First-principles data

Crystal	Space group	System	measured	Functional	Remark	Result
NaNb3O3	Pm-3m	-	-	r2SCAN meta-GGA	-	net spin moment 0.0 μB per atom
rosiaite (PbSb2O6)	-	-	-	HSE06 hybrid DFT	-	calculated lowest direct bandgap 3.71 eV
YNi2Ir3	P6/mmm, hexagonal	-	-	r2SCAN meta-GGA	-	net spin moment 0.0 μB per atom
cubic inverse perovskite Ca3GeO	-	-	-	r2SCAN meta-GGA	-	mass per unit volume 3.33 g/cm3; energy above the lowest-energy combination of other phases -20 meV/atom; cohesion energy 4.34 eV/atom
Rb2BaZnF6	P21	-	-	r2SCAN meta-GGA	-	mass per unit volume 4.46 g/cm3; energy above the lowest-energy combination of other phases 61 meV/atom; cohesion energy 4.22 eV/atom
LuPt	Pm-3m, cubic	-	-	r2SCAN+rVV10	-	atomic volume 19 Å3/atom
K(PF6)Kr	F-43m, cubic	-	-	r2SCAN meta-GGA	-	mass per unit volume 2.54 g/cm3; energy above the lowest-energy combination of other phases 56 meV/atom; cohesion energy 3.67 eV/atom
TlGaF4	Cmcm, orthorhombic	-	-	r2SCAN+rVV10	-	mass per unit volume 6.79 g/cm3; energy above the lowest-energy combination of other phases 7 meV/atom; cohesion energy 4.15 eV/atom
Cs3BN2	I4/mmm, tetragonal	-	-	r2SCAN+rVV10	-	net spin moment 0.0 μB per atom
Si: silicon with 1 Ge and 1 Sb added, and 3 Si removed, in charge state −1, structure e40f38	-	-	-	our DFT code (PBEsol)	-	relative energy (starting structure = 0) -1.20 eV
aluminum-doped 4H-SiC with a doping concentration of 10^18.9 cm⁻³, grown at 2175 °C, an anion share of 1 and a hydrogen pressure of 10^−1 bar	-	-	-	VASP (PBEsol with hybrid band edges)	hydrogen from H2 or its compound with the anion, whichever gives it the lower chemical potential	log10 p (cm^-3) 16.55; base-10 logarithm of the compensating charge per cubic centimeter 15.41; supersaturation of the dopant -1.16 eV
KCu2P	I4_1/amd, tetragonal	-	-	a learned potential, on a structure that the potential relaxed and DFT didn't	-	volume of the MLFF-optimized structure without DFT optimization 23.91 Å3/atom; MLFF formation energy E_form of the MLFF-optimised structure without DFT re-optimisation -0.185 eV/atom; energy relative to competing phases from a machine-learning potential, on a geometry optimized with the potential but not with DFT 101 meV/atom
ZnTe with a CdTe content of 10% and arsenic doping of 10^20.1 cm⁻³, for a growth temperature of 600 °C and an anion share of 0.1	-	-	-	VASP (PBEsol with hybrid band edges)	-	log10 p (cm^-3) 19.70; acceptor ionization energy EA 0.0519 eV; base-10 logarithm of the compensating charge per cubic centimeter 19.81; supersaturation of the dopant 0.457 eV
TlLaTeSe	P3m1, trigonal	(01-13)-oriented surface	-	r2SCAN+rVV10	-	surface energy 0.4 J/m²
KLuO2	R-3m, rhombohedral	-	-	r2SCAN meta-GGA	-	mass per unit volume 6.72 g/cm3; energy above the lowest-energy combination of other phases -166 meV/atom; cohesion energy 5.73 eV/atom
Sc2NCl2	R-3m, rhombohedral	-	-	rev-vdW-DF2	-	net spin moment 0.0 μB per atom
RbInCl2F2	P4/mmm	-	-	r2SCAN+rVV10	-	calculated electronic band gap 4.1 eV
Tl2TeCl6	Fm-3m	-	-	r2SCAN+rVV10	-	electron effective mass 0.54 m0
CaTh2Cu3Si3	P-6m2, hexagonal	(0001)-oriented surface	-	r2SCAN meta-GGA	-	surface energy 1.1 J/m²
HfO2: monoclinic HfO2 with 1 Ag, 2 N and 1 H added, and 3 O removed, structure c9ef6b	-	-	-	our DFT code (PBEsol)	-	relative energy (starting structure = 0) 0.85 eV
TaOF3	Cmcm, orthorhombic	-	-	r2SCAN meta-GGA	-	calculated electronic band gap 3.8 eV
Pr4Ir6Ge10H	P1, triclinic	NSP calculation	-	r2SCAN meta-GGA	-	atomic volume 18 Å3/atom
defect chalcopyrite CdGa2Se4	I-4	-	-	r2SCAN+rVV10	-	net spin moment 0.0 μB per atom
Cr³⁺:Cs2NaInCl6	-	-	-	our DFT code and PySCF (periodic CASCI)	-	²E_g energy level 1.686 eV; ⁴T_2 vertical excitation energy 1.395 eV; luminescence photon energy ħω_em 1.030 eV
Ni5Sb2	C2/m, monoclinic	-	Ni5Sb2 (C2): volume = 13.62 Å³/atom (diffraction)	r2SCAN meta-GGA	-	atomic volume 13 Å3/atom
Pt5SnP	P4/mmm	(112) surface	-	RPBE	-	CO adsorption energy (RPBE) -1.57 eV
Ba2CdO2Br2	C2/m, monoclinic	-	-	r2SCAN+rVV10	-	net spin moment 0.0 μB per atom
Na2SrCaAs2	P4/nmm, tetragonal	-	-	r2SCAN+rVV10	-	net spin moment 0.0 μB per atom
Cs2YbI2Br2	Cmmm, orthorhombic	(111)-oriented surface	-	r2SCAN+rVV10	-	surface energy 0.3 J/m²
Chevrel-phase TlMo6S8	-	(10-11)-oriented surface	-	RPBE	-	H adsorption energy (RPBE) 0.19 eV
ordered Zr0.5Ti0.5Se2	P2/m, monoclinic	-	-	optB86b-vdW	-	net spin moment 0.0 μB per atom
GeNbS2	P-6m2, hexagonal	-	-	r2SCAN meta-GGA	-	mass per unit volume 5.04 g/cm3; cohesion energy 4.71 eV/atom; Fermi-level density of states 0.351 per eV per atom